| compound | symmetry | system | functional | remark | result | measured |
|---|---|---|---|---|---|---|
| hexagonal CeGa2 | P6/mmm, #191 | - | DFT-PBEsol | - | mean atomic volume 21 A^3/atom | - |
| NbMoSe4 | - | sheet, +2.25% biaxial strain in its plane | GFN1-xTB (tight binding) | - | computed band-gap energy 0.0 eV | - |
| rhombohedral GST124 (GeSb2Te4) | R3m, #160 | - | r2SCAN+rVV10 | doubtful: it includes the strain energy of another functional's geometry | energy difference ΔE with respect to the R-3m phase -123.0 meV atom⁻¹ | - |
| Sb4Se3Te3 | Pm | - | DFT (LDA) | - | mean atomic volume 29 A^3/atom | - |
| orthorhombic Ge2N2O | Imm2, #44 | +3% uniaxial strain along [010], other dimensions held | GLLB-SC | - | computed direct band gap 4.071 eV | - |
| monoclinic SnGe2O6 | C2, #5 | - | PET-OMat-S (machine-learned potential) | - | mean atomic volume 16 A^3/atom | - |
| rhombohedral MgZn4S5 | R3m, #160 | at 4 GPa | DFT (LDA) | - | (V − V_0)/V_0 -4.418 % | - |
| indium(III) phosphide (InP) | - | - | rev-vdW-DF2 | - | mean atomic volume 26 A^3/atom | volume = 25.03 Å³/atom (diffraction) |
| cubic Sn3Si5 | P-43m, #215 | - | DFT-PBE | - | G_Hill 41.62 GPa; Hill Young's modulus E_H 102.3 GPa; C11 103.8 GPa; C12 42.38 GPa; C44 51.02 GPa | - |
| rhombohedral GeScSbTe4 | R3m, #160 | - | rev-vdW-DF2 | - | length of lattice vector a 4.186 Å; unit-cell parameter c 41.46 Å; crystallographic density D_x 5.935 g/cm^3; average distance from each atom to its closest neighbor 2.913 Å | - |
| orthorhombic BAl3Sb4 | Pmm2, #25 | at 1.5 GPa | DFT-PBEsol | - | computed band-gap energy 0.0 eV | - |
| cubic perovskite lead titanium oxide | - | - | DFT (r2SCAN) | doubtful | conduction-band effective mass 0.72 m₀ | - |
| tetragonal perovskite barium titanium oxide | - | -1% biaxial strain in the (001) plane | GW (G0W0 from LDA) | - | computed direct band gap 3.982 eV | unstrained BaTiO3 (tetragonal, P4mm): smallest direct gap = 3.05 eV (single crystal, 298 K, from k^2 extrapolation, optical absorption edge) |
| Y3TaO7 | C2221 | - | DFT-PBEsol | - | largest Ta–ligand distance in the first coordination shell 2.022 Å | - |
| WSSe | R3m | +1.5% biaxial strain in the (0001) plane | PBE0@PBE | - | computed band-gap energy 1.9 eV | WSSe (R3m): optical gap = 1.77 eV (film, 1 layer, 295 K, micro-photoluminescence peak) |
| cubic PtNiSi | F-43m, #216 | - | DFT (r2SCAN) | - | mean atomic volume 14 A^3/atom | - |
| hexagonal TaNbTiN3 | P-62c, #190 | - | DFT (LDA) | - | mean density of states in a window of roughly ±0.4 eV centred on E_F 0.256 states/eV per atom | - |
| rhombohedral Ru2CoIrSi8 | R3m, #160 | - | PET-OMat-S (machine-learned potential) | - | formation enthalpy -0.4 eV/atom | - |
| cubic Laves phase ScIr2 | - | - | DFT-PBEsol | - | mean atomic volume 16 A^3/atom | volume = 16.53 Å³/atom (diffraction) |
| LaAgO2 | P-6m2 | - | DFT (r2SCAN) | doubtful: so small a gap may close between the k-points | computed band-gap energy 0.0 eV | - |
| trigonal Au4InAgSn6 | P3m1, #156 | - | DFT-PBEsol | - | formation enthalpy -0.1 eV/atom | - |
| rhombohedral cadmium(II) chloride (CdCl2) | R-3m, #166 | +2% biaxial strain in the (0001) plane | HSE06@PBE | - | computed band-gap energy 4.6 eV | unstrained CdCl2 (R-3m): band gap = 6.4 eV (single crystal, near-normal-incidence reflectance) |
| monoclinic HfTi3O8 | C2/m, #12 | -0.8% uniaxial strain along [001] | DFT-PBE | - | computed direct band gap 1.938 eV | - |
| hexagonal NiCu9 | P-6m2, #187 | +2% uniaxial strain along [11-20], other dimensions held | DFT-PBEsol | - | mean density of states in a window of roughly ±0.2 eV centred on E_F 0.417 states/eV per atom; spin polarization near E_F -5.66 %; maximum local spin moment 0.149 μ_B; uniaxial tensile stress (negative in compression) 5.159 GPa | - |
| monoclinic In2Al5 | C2/m, #12 | +1% biaxial strain in the (100) plane, other dimensions held | DFT (LDA) | - | average distance from each atom to its closest neighbor 2.782 Å; shortest Al nearest-neighbour distance 2.720 Å; largest Al–ligand distance in the first coordination shell 3.236 Å | - |
| rhombohedral Zn2PbGeO6 | R3, #146 | - | SevenNet-l3i5 (machine-learned potential) | - | mean atomic volume 11 A^3/atom | - |
| monoclinic Hf2VNiSi4 | Pm, #6 | - | DFT (r2SCAN) | - | mean V-site bond distance (CN = 8) 2.679 Å | - |
| orthorhombic Al4PSb3 | Pmm2, #25 | -1% biaxial strain in the (001) plane | revPBE+D3 | - | direction-averaged hole mass m_h (harmonic mean) 0.320 m₀ | - |
| rhombohedral SnBeSe2 | R-3m, #166 | - | PET-OMat-S (machine-learned potential) | without LO-TO splitting | highest optical phonon frequency at Γ 296 cm⁻¹ | - |
| rhombohedral SrLa2TiO6 | R32, #155 | - | DFT-PBEsol | - | crystallographic density D_x 4.994 g/cm^3; average distance from each atom to its closest neighbor 2.087 Å; length of lattice vector a 6.086 Å; unit-cell parameter c 15.84 Å; mean La-site bond distance (CN = 6) 2.417 Å | - |
| ScY2AlN4 | P-42m | - | DFT-PBE | - | mean atomic volume 15 A^3/atom | - |
| orthorhombic SnCdSeTe | Pmm2, #25 | - | DFT-PBE | - | crystallographic density D_x 4.856 g/cm^3; average distance from each atom to its closest neighbor 2.813 Å; length of lattice vector a 4.502 Å; lattice parameter b 4.991 Å; unit-cell parameter c 6.661 Å; mean Sn-site bond distance (CN = 4) 3.011 Å | - |